Formula; Space group; System; Functional; Total magnetic moment per atom [μB per atom]; measured
Ni3In; Pm-3m; -; HSE12; 0.37; -
monoclinic FeIr3; P2/m, #10; -; DFT (PBEsol); 0.00; -
monoclinic Fe6GeLa3Si2; C2/m, #12; -; DFT (r2SCAN); 0.91; -
monoclinic CoI6Pb2; C2/m, #12; -; rVV10; 0.33; -
tetragonal ordered Co2Ge0.5Si0.5; P4/mmm, #123; -; MS0; 0.48; -
Mn4SSeTe2; R3m; -; DFT-LDA; 2.33; -
trigonal Ag2CoCu2; P3m1, #156; under 16 GPa pressure; r2SCAN+rVV10; 0.39; -
Mn2FeGa; F-43m; -3% biaxial strain in the (001) plane; revTPSS; 1.52; unstrained Mn2FeGa (tetragonal Heusler (D0_22-type), I4/mmm): saturation moment per atom 0.1775 μB (5 K, magnetometry)
orthorhombic CoO3Sr2; Immm, #71; using the Ca2CoO3 cell parameters; DFT (r2SCAN); 0.17; -
tetragonal As2AuCoPd2; P-4m2, #115; -; hybrid DFT (HSE06); 0.39; -
cubic AlCo7; Fm-3m, #225; -1.5% [001] uniaxial strain; DFT (PBEsol); 1.20; -
cubic InNdNi4; F-43m, #216; -; DFT (PBEsol); 0.47; -
orthorhombic Co2GdLuSi2; Imma, #74; -; DFT (r2SCAN); 1.28; -
paramontroseite vanadium dioxide; -; shear strain of +3.6% between the [001] and [100] directions; hybrid DFT (HSE06); 0.33; -
tetragonal Co2CuPt3; P4/mmm, #123; -; DFT-LDA; 0.78; -
cubic ordered Hf0.5Zr0.5Mn2; F-43m, #216; +1% [110] uniaxial strain; hybrid DFT (HSE06); 1.83; -